Simulation summary

[r2SCAN meta-GGA] SrPd2Si2 (space group I4/mmm, no. 139): volume per atom = 18.5 A^3/atom
[r2SCAN meta-GGA] silver(I) sulfide (space group Cmcm, no. 63): volume per atom = 20.4 A^3/atom; vs expt.: Ag2S (P21/c): volume = 18.95 Å³/atom (diffraction)